First-principles data

According to PBEsol, beta-tellurium trioxide (+3% axial strain in the [0001] direction) has a ΔE vs. the undeformed cell of 6.053 meV/atom and a uniaxial normal stress (compression negative) of 5.778 GPa. At the r2SCAN+D4 level, Mg2PN3 [Cmc21] (+2% biaxial strain in the (100) plane) shows a static εr of 9.3. At the PBEsol level, Ti3Rh2CoAl3 [P-62m, No. 189] shows a lowest optical phonon frequency at Γ (imaginary shown as negative) of 113.5 cm⁻¹. At the PBEsol level, Nb2WSi6 [C222] shows a bulk modulus K of 202 GPa. According to PET-OMat-S (machine-learned potential), K2BeGeTe4 [I-4] has an elastic stiffness constant C44 of 10.67 GPa, an isotropic Poisson ratio (VRH) of 0.366, a longitudinal acoustic velocity (polycrystalline average) of 2.643 km/s, a polycrystalline shear wave velocity of 1.215 km/s and a Debye temperature from elastic wave velocities of 124.7 K. According to PBEsol, AsTe2 [C2/m, No. 12] (remark: without LO-TO splitting) has a highest phonon wavenumber at q = 0 (without LO–TO splitting) of 192 cm⁻¹. At the rSCAN level, CsTlGeCl5Br [Imm2, No. 44] shows a conduction-band effective mass of 0.54 m_e. According to PBEsol, ScNaSe2 [R3m] (on the lattice of ScAgSe2) has a lowest optical phonon frequency at Γ (imaginary shown as negative) of 81.09 cm⁻¹, a mean high-frequency relative permittivity of 6.781, an isotropically averaged refractive index n(λ → ∞) of 2.604 and a birefringence Δn (ne − no) of -0.645. At the SOGGA11-X level, OsGe [P213, No. 198] (at the lattice parameters of OsSi) shows a calculated band gap of 2.56 eV. At the r2SCAN+rVV10 level, Rh2CuSi [Fm-3m, No. 225] shows a formation energy per atom of -0.58 eV/atom. At the r²SCAN level, LaAlSi [I41md, No. 109] (remark: without LO-TO splitting) shows a highest phonon wavenumber at q = 0 (without LO–TO splitting) of 417 cm⁻¹. In the lab, it shows a highest zone-centre phonon of 422 cm⁻¹ (body-centered tetragonal, LaPtGe-type, single crystal, 300 K, polarized Raman spectroscopy). At the PET-OMat-S (machine-learned potential) level, RhCo3Pt2 [P2/m, No. 10] shows a lowest optical phonon frequency at Γ (imaginary shown as negative) of 67.92 cm⁻¹.